Sb4O3S3 in C2, No. 5
functional: PBE+D3(BJ)
cell parameter a: 11.05 Å
length of lattice vector b: 4.109 Å
lattice parameter c: 10.94 Å
density ρ: 4.853 g cm⁻³
mean nearest-neighbour distance: 2.177 Å
lattice parameter β (conventional cell): 119.6 °

sodium iron trifluoride in Cmcm, No. 63
functional: DFT-PBEsol
cell parameter a: 2.929 Å
length of lattice vector b: 10.49 Å
lattice parameter c: 7.456 Å
density ρ: 3.937 g cm⁻³
mean nearest-neighbour distance: 2.108 Å
experimental value: a = 3.138, b = 10.209, c = 7.459 Å (on the paper's own axes)

novgorodovaite (CaCH2O3Cl), -1% equibiaxial strain in (001)
functional: DFT-r2SCAN
cell parameter a: 9.707 Å
length of lattice vector b: 7.260 Å
lattice parameter c: 6.905 Å
density ρ: 2.458 g cm⁻³
mean nearest-neighbour distance: 1.408 Å
shortest Ca nearest-neighbour distance: 2.419 Å
experimental value: CaCH2O3Cl (C2/m): b = 7.38 Å (single crystal, 297 K, single-crystal X-ray diffraction, on the paper's own axes)

In3AlN4 in C2/m, No. 12
functional: DFT-PBE
cell parameter a: 10.72 Å
length of lattice vector b: 3.220 Å
lattice parameter c: 5.615 Å
density ρ: 7.438 g cm⁻³
mean nearest-neighbour distance: 2.204 Å
lattice parameter β (conventional cell): 100.1 °

Sr3ZrTi2O9 in P-3m1, No. 164, -1.5% equibiaxial strain in (11-20)
functional: DFT-PBEsol
cell parameter a: 5.566 Å
lattice parameter c: 6.794 Å
density ρ: 5.341 g cm⁻³
mean nearest-neighbour distance: 2.099 Å
shortest Sr nearest-neighbour distance: 2.733 Å
longest Sr bond length in the first coordination shell: 2.850 Å

CuAu-ordered InGaSb2, +1% equibiaxial strain in (001)
functional: DFT-PBEsol
cell parameter a: 4.508 Å
lattice parameter c: 6.270 Å
density ρ: 5.580 g cm⁻³
mean nearest-neighbour distance: 2.716 Å
shortest Sb nearest-neighbour distance: 2.686 Å
longest Sb bond length in the first coordination shell: 2.808 Å

matlockite (PbFCl), -4.5% uniaxial strain parallel to [001]
functional: DFT-PBEsol
cell parameter a: 4.139 Å
lattice parameter c: 6.870 Å
density ρ: 7.383 g cm⁻³
mean nearest-neighbour distance: 2.687 Å
shortest Pb nearest-neighbour distance: 2.518 Å
longest Pb bond length in the first coordination shell: 2.518 Å
experimental value: unstrained PbFCl (matlockite, P4/nmm): density 7.05 g/cm³; unstrained PbFCl (matlockite, P4/nmm): a = 4.106, c = 7.23 Å (299 K, X-ray diffraction)

TiNbAlC in P-3m1, +0.75% biaxial strain in the (0001) plane
functional: DFT-PBEsol
cell parameter a: 3.086 Å
lattice parameter c: 13.71 Å
density ρ: 5.279 g cm⁻³
mean nearest-neighbour distance: 2.319 Å
shortest Ti nearest-neighbour distance: 2.109 Å
longest Ti bond length in the first coordination shell: 2.109 Å

Ti4In2CN in P-3m1, No. 164
functional: DFT-PBEsol
cell parameter a: 3.094 Å
lattice parameter c: 13.88 Å
density ρ: 6.454 g cm⁻³
mean nearest-neighbour distance: 2.311 Å

TiSnSe4 in P3m1, No. 156, +1% equibiaxial strain in (0001)
functional: PBE+D3(BJ)
cell parameter a: 3.712 Å
lattice parameter c: 11.88 Å
density ρ: 5.648 g cm⁻³
mean nearest-neighbour distance: 2.643 Å
shortest Se nearest-neighbour distance: 2.588 Å
longest Se bond length in the first coordination shell: 2.699 Å

CuAlTi2O6 in R3, No. 146, -0.75% equibiaxial strain in (0001)
functional: DFT-r2SCAN
cell parameter a: 4.977 Å
lattice parameter c: 13.55 Å
density ρ: 4.838 g cm⁻³
mean nearest-neighbour distance: 1.892 Å
shortest Al nearest-neighbour distance: 1.886 Å
longest Al bond length in the first coordination shell: 1.963 Å

BiMnO2F2 in C2/c, No. 15
functional: PBE+U
cell parameter a: 11.75 Å
length of lattice vector b: 5.172 Å
lattice parameter c: 5.868 Å
lattice parameter β (conventional cell): 103.7 °